When triclinic MnAlO₃ (space group P1̄) is calculated with MACE-MPA-0 (machine-learned potential), the average volume per atom is 10 Å³ per atom. We ran rVV10 on hexagonal aluminum nitride (space group P6₃/mmc) and found that its average volume per atom is 16 Å³ per atom. Experimentally, AlN (P63mc) has a volume of 10.43 Å³/atom (diffraction).